formula & space group & theory & remark & result & expt. \\
\hline
WRh$_2$Zn & Fm$\bar{3}$m & r2SCAN meta-GGA & - & average volume per atom 14 Å³ per atom & - \\
barium sulphide & Pm$\bar{3}$m & HSE06 hybrid DFT & - & calculated E$_g$ 2.5 eV & BaS (Fm-3m): band gap 3.81 eV (an indirect gap, at an unstated temperature) \\
rock-salt zirconium monocarbide & - & DFT (PBE) & - & bulk elastic modulus 223 GPa & bulk modulus 220 GPa (single crystal, 298 K) \\
rhodium mononitride & Fm$\bar{3}$m & r2SCAN meta-GGA & - & volumetric mass density 9.72 g/cm³; energy of cohesion 4.33 eV/atom; density of states at the Fermi level 1.249 per eV per atom & - \\
Ruddlesden-Popper strontium orthotitanate & - & r²SCAN+U & - & average volume per atom 14 Å³ per atom & volume 13.58 Å³/atom (diffraction) \\
Tl$_4$OBr$_2$ & I4/mmm & HSE06 hybrid DFT & - & calculated smallest direct gap 1.05 eV & - \\
Ba$_3$Tb$_2$O$_5$I$_2$ & I4/mmm & HSE06 hybrid DFT & 4f levels left out & calculated smallest direct gap 4.84 eV & - \\
α-aluminium oxide & R$\bar{3}$c & an optimally tuned hybrid (PBE-based) & - & calculated E$_g$,dir − E$_g$,fund (OT hybrid functional) 0.00 eV; tuned percentage of short-range HF exchange 35.6 %; spread of the WF selected for tuning 0.83 Å² & - \\
Rb$_2$CrF$_6$ & P$\bar{3}$m1 & r²SCAN+U & - & average volume per atom 16 Å³ per atom & Rb2CrF6 (Fm-3m): volume 17.20 Å³/atom (diffraction) \\
LiCuGa$_2$Se$_4$ & I$\bar{4}$ & r²SCANh & - & ΔE$_f$ -0.9 eV/atom & - \\
Tl$_4$HgTe$_3$ & Iba2 & r²SCAN+rVV10 & - & average volume per atom 33 Å³ per atom & - \\
Co$_5$S$_6$ & R$\bar{3}$ & r2SCAN meta-GGA & - & volumetric mass density 5.27 g/cm³; energy of cohesion 4.20 eV/atom; density of states at the Fermi level 0.058 per eV per atom & - \\
Na$_2$AcCmTe$_4$ & I$\bar{4}$m2 & r2SCAN meta-GGA & - & average volume per atom 35 Å³ per atom & - \\
KNa$_2$Ni$_3$O$_6$ & C2/m & r²SCAN+U & - & net magnetic moment μ 0.0 μB/atom & - \\
lanthanum(III) bromide & P6$_3$/mmc & r²SCAN+D4 & - & volumetric mass density 3.80 g/cm³; E$_{hull}$ (compound itself excluded from the hull) 154 meV atom⁻¹ & LaBr3 (P63/m): density 5.07 g/cm³ \\
Fe2TcO3Cl4 & Immm & r²SCAN+U+rVV10 & - & calculated E$_g$ 0.0 eV & - \\